First-principles data

At the DFT (PBEsol) level, orthorhombic Fe$_5$Pt (Cmmm, no. 65) shows a density of electronic states g(E) within roughly 0.2 eV on either side of the Fermi level of 0.695 states/eV per atom, a spin polarization near the Fermi level of -32.70 %, a modulus of rigidity (Hill average) of 90.87 GPa, a VRH-averaged elastic modulus E of 237.8 GPa, a maximum local spin moment of 2.689 μB and a Poisson's ratio from the Hill-averaged bulk and shear moduli of 0.309.
Experiment gives unstrained GeNi (Pnma) a volume of 13.40 Å³/atom (diffraction). According to rev-vdW-DF2, orthorhombic GeNi (under uniaxial strain of +3% in the [010] direction) has a V/N of 14 A^3/atom.
At the SevenNet-0 (machine-learned potential) level, rhombohedral AuCo$_2$La (R3m, no. 160) shows a bulk modulus K of 91 GPa.
At the DFT (PBEsol) level, LaPdIrGe2 (I-4m2) (on the lattice of LaCoIrGe2) shows a ρλ figure of merit for c-axis transport of 14.03 10⁻¹⁶ Ω m².
According to r²SCAN0, tetragonal BiCuOSe (P4/nmm, no. 129) ((001)-plane biaxial strain: +1.5%, cell clamped out of plane) (remark: doubtful) has a calculated minimum direct band gap of 2.026 eV.
According to r2SCAN meta-GGA, BaSr3Pd (I4mm) has a V/N of 48 A^3/atom.
At the r2SCAN meta-GGA level, Na2BeGeSe3S (P1) shows a low-frequency dielectric constant of 9.
At the MS1 level, wurtzite Si$_{0.5}$Ge$_{0.5}$ (P6$_3$mc, no. 186) (-1.2% isotropic strain within the (0001) plane) shows an energy relative to the unstrained structure of 4.737 meV/atom and an average in-plane normal stress (+ tensile, − compressive) of -2.956 GPa.
At the r2SCAN meta-GGA level, trigonal AsIn$_6$NP$_4$ (P3m1, no. 156) (pressure: 0.5 GPa) (remark: without LO-TO splitting) shows an ω$_{max}$(Γ) of 505 cm-1.
At the MS2 level, trigonal C$_3$Ge$_2$Mo (P3m1, no. 156) (remark: doubtful: it includes the strain energy of another functional's geometry) shows an E$_f$ of 0.6 eV per atom.
According to PBEsol+DMFT, lithium niobate-type MgO$_3$Ti (under uniaxial strain of -1% in the [11-20] direction) has a long-time d-shell moment in the paramagnet (maximum over sites) of 0.028 μB and an instantaneous d-shell moment (maximum over sites) of 1.171 μB.
At the DFT (PBEsol) level, rhombohedral Al$_3$IrTi$_2$ (R-3m, no. 166) shows a bulk modulus K of 157 GPa.
At the r2SCAN meta-GGA level, monoclinic BeMn$_3$S$_4$ (Cm, no. 8) shows a highest Gamma-point phonon wavenumber of the calculated cell of 569.5 cm-1 and a maximum local spin moment of 4.221 μB.
At the DFT (PBEsol) level, tetragonal BaGe$_2$Mg$_4$Si (P4/mmm, no. 123) shows an elastic constant C$_{33}$ of 94.04 GPa, an elastic constant C$_{44}$ of 44.49 GPa, a Poisson's ratio from the Hill-averaged bulk and shear moduli of 0.189, a longitudinal acoustic velocity (polycrystalline average) of 5.338 km/s, an aggregate shear-wave velocity V$_S$ of 3.305 km/s and a Θ$_D$ (elastic) of 382.3 K.
At the HSE06 hybrid DFT level, monoclinic ordered AgGaS$_{1.5}$Te$_{0.5}$ (C2, no. 5) ((010)-plane biaxial strain: +1.5%, cell clamped out of plane) (remark: without LO-TO splitting) shows an ω$_{max}$(Γ) of 332 cm-1.
At the r2SCAN meta-GGA level, cubic PdRuSi$_2$ (Fm-3m, no. 225) shows an E$_f$ of -0.2 eV per atom.
At the DFT (PBEsol) level, hexagonal GeNbW (P-62m, no. 189) shows a V/N of 16 A^3/atom.
According to PET-MAD-S 1.6 (machine-learned potential), orthorhombic AsB$_4$PSb$_2$ (Pmm2, no. 25) (remark: without LO-TO splitting) has an ω$_{max}$(Γ) of 733 cm-1.
At the HSE06 hybrid DFT level, rhombohedral CdPb$_4$STe$_4$ (R3m, no. 160) (+2.4% shear, axes [11-20] and [1-100]) shows a frequency of the lowest Γ-point optical mode (negative values denote imaginary frequencies) of 23.09 cm-1.
According to DFT (PBEsol), Tl2MnSnSe4 (I-42m) has an aggregate shear-wave velocity V$_S$ of 1.408 km/s and a Θ$_D$ (elastic) of 157.6 K.
According to MVS, trigonal Ba$_3$S$_2$Te (P-3m1, no. 164) has a harmonic mean of the directional hole effective masses of 0.696 m_e.
At the mTASK level, triclinic ordered ZnGePSb$_{0.5}$As$_{0.5}$ (P1, no. 1) shows a harmonic mean of the directional hole effective masses of 0.172 m_e.
At the r²SCAN+D3(BJ) level, monoclinic PdPt$_2$S$_5$Te (Cm, no. 8) shows a mean interatomic distance between platinum and its 6 nearest neighbouring atoms of 2.437 Å and a mean interatomic distance between palladium and its 6 nearest neighbouring atoms of 2.514 Å.
According to PET-OMat-S (machine-learned potential), rhombohedral La$_2$O$_6$PtZn (R-3, no. 148) has a frequency of the lowest Γ-point optical mode (negative values denote imaginary frequencies) of 52.02 cm-1.
At the HSE06 hybrid DFT level, ZrGa2 (P6/mmm) (+1.5% shear strain between [0001] and [11-20]) (remark: doubtful) shows an avg. Fermi velocity v$_F$ of 5.590 10⁵ m/s.
At the HSE06 hybrid DFT level, W4GeSi7 (P4mm) shows an E$_f$ of -0.3 eV per atom.
At the DFT-LDA level, trigonal S$_3$SeSnW (P3m1, no. 156) shows an E$_f$ of -0.4 eV per atom.
At the MACE-MPA-0 (machine-learned potential) level, tetragonal AlIn$_2$Mg (I-4m2, no. 119) ((001)-plane biaxial strain: +3%, cell clamped out of plane) shows a frequency of the lowest Γ-point optical mode (negative values denote imaginary frequencies) of 75.49 cm-1.
According to r²SCAN+D3(BJ), orthorhombic ClH$_2$HgN (Pmma, no. 51) (under uniaxial strain of -1% in the [010] direction) has a V/N of 15 A^3/atom.
According to HSE06 hybrid DFT, trigonal CdO$_6$TiW (P312, no. 149) has a V/N of 12 A^3/atom.
At the DFT (PBEsol) level, hexagonal BiLi$_2$PSr$_2$ (P-6m2, no. 187) shows an average electron effective mass of 0.38 m_e.
According to r2SCAN meta-GGA, monoclinic KLaRbS$_2$Te$_2$Y (P2/m, no. 10) has a harmonic mean of the directional hole effective masses of 0.450 m_e and a highest Gamma-point phonon wavenumber of the calculated cell of 222.4 cm-1.